First-principles data

LDA predicts that InGa3N4 [P3m1] (+1% biaxial strain in the (0001) plane) has a mean atomic volume of 12.4 Å³ per atom.
PBE gives ordered HgS0.5Se0.5 [P3m1, no. 156] a mean atomic volume of 28.9 Å³ per atom.
SevenNet-0 (machine-learned potential) predicts that Cd3S2Te [P3m1] has a mean atomic volume of 29.3 Å³ per atom.
PBEsol gives PdNi4 [R-3m, no. 166] (magnetic ordering: ferromagnetic) a mean atomic volume of 11.4 Å³ per atom.
PBE+D4 predicts that rock-salt BaTe [Fm-3m] has a mean atomic volume of 42.7 Å³ per atom. As measured, it has a volume of 42.62 Å³/atom (diffraction).
PBE gives Mg2Cd3STe4 [Cm] (-0.8% uniaxial strain along [010]) a mean atomic volume of 32.9 Å³ per atom.
PBEsol predicts that LiCrPBr [P3m1, no. 156] ((0001) plane strained biaxially by +1.5%) has a mean atomic volume of 17.7 Å³ per atom.
PET-OMat-S+D3(BJ) (machine-learned potential) predicts that As2SeTe2 [C2/m, no. 12] has a mean atomic volume of 25.8 Å³ per atom.
PBEsol predicts that ordered Zn0.5Cd0.5O [P4/mmm, no. 123] (external pressure of 6 GPa) has a mean atomic volume of 11.2 Å³ per atom.
GFN1-xTB (tight binding) predicts that Si3N4 [P63/m, no. 176] (15 GPa, relaxed from P63/m) has a mean atomic volume of 10.6 Å³ per atom. When Si3N4 (P63/m) at ambient pressure is measured, the volume is 10.39 Å³/atom (150 K, diffraction).
PET-MAD-S 1.6 (machine-learned potential) gives Mg2AgCd [Fm-3m, no. 225] (external pressure of 8 GPa) a mean atomic volume of 17.2 Å³ per atom.
PBEsol predicts that HfO2 [Pca21] (-0.75% biaxial strain in the (001) plane) has a mean atomic volume of 10.9 Å³ per atom. Experiment gives unstrained HfO2 (P21/c) a volume of 11.53 Å³/atom (diffraction).
PBE predicts that CuAlNI [R3m] has a mean atomic volume of 19.5 Å³ per atom.
MACE-MPA-0 (machine-learned potential) gives ordered PbS0.8Se0.2 [R-3m, no. 166] a mean atomic volume of 27.8 Å³ per atom.
SevenNet-0 (machine-learned potential) predicts that Hf2TiCN2 [Imm2, no. 44] ((001) plane strained biaxially by +2.25%) has a mean atomic volume of 11.6 Å³ per atom.
r2SCAN+rVV10+SOC predicts that InBiSeTe2 [R3m] has a mean atomic volume of 31.0 Å³ per atom.
PW91 gives ordered Cd0.5Hg0.5S [P-4m2, no. 115] a mean atomic volume of 26.6 Å³ per atom.
revPBE gives ordered In0.75Al0.25N [P-43m, no. 215] a mean atomic volume of 14.9 Å³ per atom.
MACE-MPA-0 (machine-learned potential) predicts that pyrochlore La2Ti2O7 [Fd-3m] has a mean atomic volume of 13.1 Å³ per atom. In experiments on La2Ti2O7 (P21), the volume is 12.65 Å³/atom (diffraction).
SevenNet-0 (machine-learned potential) predicts that ZnSnO2 [Pm, no. 6] ((001) plane strained biaxially by -0.75%) has a mean atomic volume of 15.6 Å³ per atom.
PBEsol predicts that Ag3Pb3AuSb [Pmm2, no. 25] has a mean atomic volume of 23.8 Å³ per atom.
MACE-MPA-0 (machine-learned potential) gives cubic pyrochlore Cd2Nb2O7 a mean atomic volume of 13.4 Å³ per atom. As measured, it has a volume of 12.67 Å³/atom (diffraction).
WC predicts that FeNi2O4 [Fd-3m, no. 227] ((001) plane strained biaxially by +0.5%) (remark: doubtful) has a mean atomic volume of 9.2 Å³ per atom.
PBE predicts that MoSiC2 [P63mc, no. 186] ((0001) plane strained biaxially by +1%) has a mean atomic volume of 11.9 Å³ per atom.
LDA predicts that ZrW2TiSi4 [Pmm2, no. 25] ((100) plane strained biaxially by +0.5%) has a mean atomic volume of 15.3 Å³ per atom.
PBEsol gives ordered PtSi0.25Ge0.75 [Pm, no. 6] a mean atomic volume of 15.9 Å³ per atom.
MACE-MPA-0 (machine-learned potential) gives CoNi3B2 [Fmm2] a mean atomic volume of 8.8 Å³ per atom.
LDA predicts that In2Sb2SeTe5 [Cm] has a mean atomic volume of 29.9 Å³ per atom.
PBEsol gives NiAs-type CrTe ((11-20) plane strained biaxially by +2.4%) a mean atomic volume of 21.5 Å³ per atom. In the lab, unstrained CrTe (P63/mmc) shows a volume of 21.31 Å³/atom (diffraction).
PBEsol gives Zr4CAs4 [I4/mmm, no. 139] a mean atomic volume of 25.7 Å³ per atom.
CHGNet 0.3.0 (machine-learned potential) predicts that Li2BiNbSe6 [P4/m] (at 0.5 GPa) has a mean atomic volume of 26.9 Å³ per atom.
LDA predicts that ordered Zr0.25Ti0.75Si [Pmmm, no. 47] has a mean atomic volume of 14.6 Å³ per atom.